Computed values

When NiPt2Fe3 in C2/m (P = 9 GPa) is calculated with EAM (force field), the volume is 11 Å³ per atom.
When Sn7Rh2Ca in I4/mmm is calculated with MACE-MPA-0 (machine-learned potential), the volume is 24 Å³ per atom.
We ran r2SCAN on anti-ReO3 copper nitride (biaxially strained by +0.8% in the (110) plane) and found that its volume is 14 Å³ per atom. When unstrained Cu3N (Pm-3m) is measured, the volume is 13.87 Å³/atom (diffraction).
When BaCa2Zn11 in Immm is calculated with PBEsol, the volume is 18 Å³ per atom.
When HfV2C in Cmcm is calculated with r2SCAN, the volume is 13 Å³ per atom.
We ran PET-OMat-S (machine-learned potential) on Ga5FeTa in P4/mmm (biaxially strained by -0.75% in the (001) plane) and found that its volume is 16 Å³ per atom.
We ran r2SCAN on AgInGa5 in P4/mmm and found that its volume is 20 Å³ per atom.
We ran r2SCAN on Cd3Zn2STe4 in Cm (at 2 GPa) and found that its volume is 29 Å³ per atom.